DFT results

1. tetragonal BiIr₂Y₅ [No. 140]: DFT-r2SCAN B0 63 GPa
2. tetragonal PdBeO₂ [No. 131]: DFT-r2SCAN computed bandgap 0.00 eV
3. tetragonal AlCoMgO₄ [No. 91]: r²SCAN+U B0 207 GPa
4. tetragonal AuMg₂LiAs₂ [No. 122]: DFT-HSE06 computed direct gap Eg^dir 0.77 eV, mass per unit volume 5.63 g cm⁻³, signed distance to the hull of all other phases (positive above) 59 meV per atom
5. tetragonal VMg₄O₅ [No. 87], temperature: 300, grain: 20: r²SCAN+U (remark: without scattering by spins) largest principal value of the r2SCAN+U BTE lattice thermal conductivity tensor at 300 K 33.97 W/m·K, κl,avg (300 K, isotopically pure, BTE, r²SCAN+U) 35.03 W/m·K, r2SCAN+U phonon thermal conductivity in the a direction at 300 K from Boltzmann transport theory 32.99 W/m·K, r2SCAN+U phonon thermal conductivity in the b direction at 300 K from the Boltzmann transport equation 32.99 W/m·K, κL along c at 300 K (r2SCAN+U, phonon BTE) 33.97 W/m·K
6. cubic Y₄C₃ [No. 220]: r²SCAN+rVV10 ΔHf -0.41 eV/atom
7. tetragonal TiLaSrO₄ [No. 107], double counting: following, bands: r2scan, kelvin: 600: r²SCAN+DMFT at 600 K (remark: with mostly assumed scattering) paramagnetic DMFT electronic thermal conductivity at 600 K 6.9 W/m·K
8. cubic lithium cobalt oxide [No. 227], temperature: 300: Boltzmann equation in PET-MAD, on a structure that the potential relaxed and DFT didn't average lattice thermal conductivity at 300 K from the Boltzmann transport equation with a machine-learned potential 14.51 W/m·K, lattice thermal conductivity along the most conductive direction at 300 K from the Boltzmann transport equation with a machine-learned potential 14.51 W/m·K, LTC in the most thermally resistive direction at 300 K from the phonon Boltzmann equation with MLIP force constants 14.51 W/m·K, ratio of largest to smallest principal lattice thermal conductivity at 300 K from the phonon Boltzmann equation with a machine-learnt potential 1.00, average lattice thermal conductivity without isotope scattering at 300 K from the Boltzmann transport equation with a machine-learned interatomic potential 14.62 W/m·K, phonon ⟨Γ/ω⟩ at 300 K (MLIP, BTE) 1.60 %; vs experiment: LiCoO2 (R-3m): thermal conductivity = 4 W/(m K) (polycrystal, 280 K, steady-state)